{"formula": "Zr3MoN5", "sg": "Pmc21", "xc": "r²SCAN", "average volume per atom [Å³/atom]": 11.7}
{"formula": "chromium titanium aluminum carbide", "sg": "P63/mmc", "observed": "shear modulus 133 GPa (ceramic), Young's modulus 315 GPa (ceramic)", "xc": "r²SCAN", "G [GPa]": 136, "tensile modulus [GPa]": 320}
{"formula": "K4Cr4Te7Se", "sg": "R3m", "xc": "HSE", "theoretical bandgap [eV]": 0.76}
{"formula": "platinum sesquioxide", "sg": "P-1", "xc": "r²SCAN", "heat of formation [eV per atom]": -0.50}
{"formula": "BeB2C2", "sg": "Pm", "xc": "diffusion Monte Carlo on cohesion (with LDA's fixed nodes)", "DMC atomization energy per atom [eV per atom]": 6.25}
{"formula": "Cu2ZnNiO5", "sg": "P2/m", "xc": "r2SCAN+U", "ρ_calc [g/cm3]": 6.19, "decomposition energy ΔE_d (compound minus competing phases) [meV atom⁻¹]": 26}
{"formula": "ZnCrTe2", "sg": "I-42d", "xc": "r2SCAN+rVV10", "magnetic moment per atom [μB per atom]": 1.00}
{"formula": "BiAuO(SO4)", "sg": "P21/c", "xc": "r2SCAN+rVV10", "ρ_calc [g/cm3]": 7.21, "decomposition energy ΔE_d (compound minus competing phases) [meV atom⁻¹]": 93, "cohesive energy [eV per atom]": 4.14}
{"formula": "TlFeO(CO3)", "sg": "Pca21", "xc": "r2SCAN+U", "ρ_calc [g/cm3]": 5.53, "decomposition energy ΔE_d (compound minus competing phases) [meV atom⁻¹]": 42}
{"formula": "ZrTiGe2N5", "sg": "P21/m", "xc": "r²SCAN", "heat of formation [eV per atom]": -0.91}
{"formula": "NiTeO4", "sg": "P-421m", "xc": "r2SCAN+U", "maximum atomic magnetic moment μ_max [Bohr magnetons]": 1.70, "magnetisation μ_0M [T]": 0.00, "energy gain of the FM state over the most stable alternative spin configuration [meV per magnetic atom]": -17.1}
{"formula": "K2RuO2", "sg": "P-42m", "xc": "HSE", "theoretical min. direct gap [eV]": 3.19}
{"formula": "LiGaSn2P4", "sg": "I-4", "case": "light: lamp, lifetime: 1, gap: HSE06, bands: semilocal", "xc": "a photovoltaic cell's simulation (drift-diffusion, with HSE06's gap and AMSET on r2SCAN's bands)", "PCE under the lamp [%]": 25.3, "open-circuit voltage under lamp illumination [V]": 0.71, "short-circuit current density J_sc normalized to lamp irradiance [mA/W]": 467, "FF under lamp light [%]": 76}
{"formula": "K8Ag2MoS8", "sg": "C2", "case": "(10-1) surface", "xc": "r²SCAN", "remark": "perhaps lowered by a distortion", "surface energy σ [J m-2]": 0.32}
{"formula": "HfTi2C2", "sg": "R-3m", "xc": "r²SCAN", "theoretical bandgap [eV]": 0.00}
{"formula": "MnPt4Ag", "sg": "P4/mmm", "case": "(113) surface", "xc": "r²SCAN", "surface energy σ [J m-2]": 1.54}
{"formula": "Ti3S4F", "sg": "P21/c", "xc": "r2SCAN+rVV10", "average volume per atom [Å³/atom]": 16.9}
{"formula": "mackinawite (ferrous sulfide)", "sg": "P4/nmm", "observed": "volume 17.03 Å³/atom (298 K, diffraction)", "xc": "r²SCAN", "average volume per atom [Å³/atom]": 19.5}
{"formula": "RuV2O6", "sg": "P21", "xc": "r2SCAN+U", "average volume per atom [Å³/atom]": 10.1}
{"formula": "NaFe3Pt2O9", "sg": "P63/mcm", "xc": "r2SCAN+U", "energy gain of the lowest magnetic state found (collinear or noncollinear) over the trial's own order [meV per magnetic atom]": 17.5, "energy gain of noncollinear order at fixed geometry [meV per magnetic atom]": 20.0, "relative spin angle θ for the closest neighbors that are not collinear [°]": 120, "noncollinear stabilization energy relative to the most stable collinear configuration [meV per magnetic atom]": 17.5, "noncoplanar energy gain ΔE vs. the lowest collinear or coplanar spin arrangement [meV per magnetic atom]": 0.0, "stabilization energy of the lowest collinear or noncollinear state relative to the ferromagnet [meV per magnetic atom]": 245}
{"formula": "SrLa2MnO6", "sg": "Cmcm", "xc": "r2SCAN+U", "ρ_calc [g/cm3]": 5.78, "decomposition energy ΔE_d (compound minus competing phases) [meV atom⁻¹]": 50}
{"formula": "rutile vanadium dioxide", "observed": "density 4.65 g/cm³ (C4 (rutile type))", "xc": "r2SCAN+U", "ρ_calc [g/cm3]": 4.67, "decomposition energy ΔE_d (compound minus competing phases) [meV atom⁻¹]": 30, "density of states at the Fermi energy [per eV per atom]": 0.24}
{"formula": "scandium sesquisulfide", "sg": "Fddd", "xc": "diffusion Monte Carlo on cohesion (with LDA's fixed nodes, against r2SCAN)", "DMC correction to E_coh [eV per atom]": -0.20}
{"formula": "In2BiSb", "sg": "Cmmm", "xc": "HSE06 with spin-orbit coupling", "energy gap E_g from HSE06 with spin-orbit interaction [eV]": 0.00, "E_inv (HSE06, negative for inverted bands) [eV]": -0.47}